formula, symmetry, case, experiment, theory, remark, calculated lowest direct band-gap energy E_dir [eV]
CsNaF2, R-3m, +1.5% biaxial strain in the (0001) plane, -, DFT-PBEsol, -, 5.253
FeSi-type ruthenium monosilicide, P2₁3, "+3.6% biaxial strain parallel to (001), zero out-of-plane strain", unstrained RuSi (P213): band gap = 0.31 eV (activated resistivity), DFT-PBEsol, doubtful: the gap is so narrow that the bands may be crossed or inverted, 0.271
ordered In₀.₅Ga₀.₅Se, P6̄m2, -, -, PBE0@PBE, -, 1.813
AlB₃Ga₂N₆, R3, under 6 GPa, -, HSE06@PBE, -, 2.581
CdK₂Se₄Si, I4̄, uniaxial strain ε = +1% along [110], -, HSEsol, -, 2.841
K₃NaO₈S₂, P3̄m1, -, -, HSE06@PBE, -, 7.569
ordered Ga₀.₈Al₀.₂As, Cm, -, "Ga0.8Al0.2As (alloy, F-43m): band gap = 1.7 eV (film, host layers of quantum well solar cell)", vdW-DF-cx, -, 0.358
15R-ZnS, R3m, -, "ZnS (β, F-43m): band gap = 3.6 eV (0 K)", hybrid DFT (HSE06), -, 3.260
lanthanum dititanate pyrochlore, -, -, "La2Ti2O7 (monoclinic perovskite, P21): band gap = 3.8 eV", HSEsol, -, 4.373
AgAuS, Cmcm, -, -, PBE0@PBE, -, 1.866
ClCsI₂Pb, Pmmm, under 3 GPa, -, hybrid DFT (HSE06), -, 3.109
AlGa₄InN₆, P3m1, -, -, DFT-PBEsol, -, 1.016
ordered Ge₀.₅Si₀.₅O₂, Cmmm, under +4.5% shear between [010] and [100], -, HSE06@PBE, -, 4.673
KNaO, F4̄3m, -, -, GW (G0W0 from PBE), -, 3.276
Sn3GeO8, Immm, -, -, TPSS, -, 1.185
3C-SiC, F-43m, -, "smallest direct gap = 6.0 eV (3C, 298 K)", PBE0, -, 6.466
boron nitride, F4̄3m, (001) plane strained biaxially by +1%, "BN (hexagonal (h-BN), P63/mmc): smallest direct gap = 6.45 eV (film, doped, 300 K, photocurrent excitation spectroscopy)", GW (G0W0 from LDA), -, 10.72
O₆SnSr₂Ti, P4/mmm, -, -, RPBE, -, 2.219
ordered Sn₀.₂₅Si₀.₇₅O₂, Cmmm, under +1.12% shear between [010] and [001], -, HSE06@PBE, -, 5.500
ordered ZnS₀.₅Te₀.₅, R3m, -, -, r²SCAN+rVV10, -, 0.757
half-Heusler BiNiY, -, -, -, DFT (r2SCAN), -, 0.872
MgGeAs2, I-42d, on the lattice of MgSiAs2, -, HSE06@PBE, -, 1.592
Bi₂Pd₂SrZr, R3m, uniaxial strain ε = -0.5% along [11̄00], -, DFT-PBE, doubtful: the gap is so narrow that the bands may be crossed or inverted, 0.326
ordered Ge₀.₇₅Si₀.₂₅O₂, C2, uniaxial strain ε = +3% along [100], -, HSE06@PBE, -, 5.459
Si₂Sn, I4̄m2, (110) plane strained biaxially by -0.8%, -, hybrid DFT (HSE06), -, 0.842
ellisite (AsS₃Tl₃), -, under 6 GPa, -, HSE06@PBE, -, 0.820
zinc-blende aluminum nitride, -, uniaxial strain ε = +1.5% along [111], "AlN (F-43m): smallest direct gap = 5.93 eV (film, spectroscopic ellipsometry)", B3PW91, -, 5.739
AlGaInN₃, Cm, -, -, RPBE, -, 1.313
ordered Mo₀.₅W₀.₅Te₂, -, "sheet, both in-plane lattice constants changed by -0.75%", -, DFT (LDA), -, 1.235
Cd₂MgS₃, P3m1, (0001) plane strained biaxially by +3.6%, -, GLLB-SC, -, 2.845
ordered Ga₀.₂Al₀.₈As, Cm, -, -, DFT-PBEsol, -, 1.556
SiO2, P6222, +1% biaxial strain in the (0001) plane, "unstrained SiO2 (P42/mnm): optical gap = 8.75 eV (single crystal, 290 K, optical absorption threshold)", HSE06@PBE, -, 7.595